When HfNbO4 in No. 115 ([001] axis strained uniaxially by -1%) is calculated with PBE, the DOS within ~0.2 eV of E_F is 0.648 states/eV per atom. When MnPtTe2 in No. 164 ([11-20] axis strained uniaxially by +0.75%) is calculated with PBE, the total magnetic moment per atom is 0.00 μB/atom. We ran r2SCAN on ordered Si1.5Ge0.5Pb in No. 22 and found that its mean atomic volume is 22.0 Å3/atom. When ordered CdS0.5Te0.5 in No. 160 is calculated with PBEsol (remark: doubtful), the elastic stiffness c44 is 12.43 GPa, the polycrystalline Poisson's ratio ν (Hill average) is 0.366, the longitudinal wave speed c_L in a polycrystal is 3.525 km/s, the aggregate shear-wave velocity V_S is 1.619 km/s and the θ_D from elastic constants is 176.2 K. When stannic fluoride in No. 139 is calculated with GW (G₀W₀@PBE), the computed band gap is 6.50 eV. We ran PBE on InGa2Al2Sb5 in R3m (+2% biaxial strain in the (0001) plane, other dimensions held) and found that its strain energy E_s is 7.961 meV/atom and its average in-plane stress (tensile positive) is 1.985 GPa. We ran AM05 on vacancy-ordered double perovskite rubidium hexachlorostannate(IV) ([110] axis strained uniaxially by +1.5%) and found that its m_e* is 0.56 m_e. We ran LDA on titanium orthosilicate in No. 69 and found that its computed E_g^dir is 3.372 eV. We ran PBEsol on MgGeSSe in No. 160 (remark: doubtful) and found that its m_e* is 0.28 m_e. We ran PBE+rVV10L on Ba2ZrPbO6 in No. 225 (ε_biax = -3% in the (001) plane) (remark: doubtful) and found that its hole effective mass (harmonic mean over directions) is 1.201 m_e. We ran PBE on YScN2 in P4/mmm (-0.8% uniaxial strain along [110]) and found that its strain energy E_s is 0.896 meV/atom and its stress along the uniaxial loading direction (positive for tension) is -2.531 GPa. In the lab, SiO2 (P42/mnm) at ambient pressure shows a volume of 7.75 Å³/atom (diffraction). When stishovite (SiO2) in P42/mnm (at 4 GPa) is calculated with WC, the mean atomic volume is 7.8 Å3/atom. We ran HSE06 on NaHS in P21/m (+1.8% shear strain between [001] and [010]) and found that its computed E_g^dir is 4.454 eV. When TiSiTe2 in No. 25 is calculated with rev-vdW-DF2, the longest Te–X distance (X = first-shell neighbor) is 3.055 Å. We ran PBE+D3(BJ) on CuInBr4 in No. 12 (at 2 GPa) and found that its a is 12.09 Å, its b lattice parameter is 3.828 Å, its unit cell dimension c is 6.547 Å, its crystallographic density D_x is 5.556 g/cm^3, its average nearest-neighbor distance ⟨d_NN⟩ is 2.638 Å and its shortest In nearest-neighbour distance is 2.630 Å. We ran PBEsol on Al4PAs3 in P-43m (+2% uniaxial strain along [001]) (remark: without LO-TO splitting) and found that its highest-frequency Γ mode without LO–TO splitting is 392 1/cm. When Janus SnSSe in No. 156 is calculated with optB88-vdW, the elastic stiffness c13 is 17.72 GPa, the elastic stiffness c33 is 30.36 GPa, the elastic stiffness c44 is 10.15 GPa and the polycrystalline Poisson's ratio ν (Hill average) is 0.264. We ran rev-vdW-DF2 on MoVP2F2 in No. 187 and found that its total magnetic moment per atom is 0.11 μB/atom. When WSeTe in No. 187 (ordered P-6m2 structure with 7% unlike-atom pairs) is calculated with rev-vdW-DF2 (remark: doubtful: the gap is so narrow that the bands may be crossed or inverted), the computed band gap is 0.11 eV. When Li2ZnOSe in P4/mmm (+2.4% uniaxial strain along [100]) is calculated with PBE, the unit cell dimension c is 4.052 Å, the crystallographic density D_x is 4.428 g/cm^3, the average nearest-neighbor distance ⟨d_NN⟩ is 2.171 Å, the shortest Li nearest-neighbour distance is 1.980 Å, the longest Li–X distance (X = first-shell neighbor) is 2.035 Å and the average transverse strain is -0.538 %. We ran PBE on SnSi4C5 in R3m and found that its m_e* is 0.39 m_e. We ran r2SCAN on a sheet of BiSb3Se3Te3 (in-plane uniaxial ε = +3%, ⊥ shortest lattice translation, other dimensions kept constant) (remark: doubtful) and found that its ionisation energy is 5.68 eV. We ran rev-vdW-DF2 on WNbS2Te2 in P-6m2 and found that its computed band gap is 0.00 eV. When Ho3Co3Ga in Cmcm is calculated with PBE, the mean atomic volume is 18.5 Å3/atom.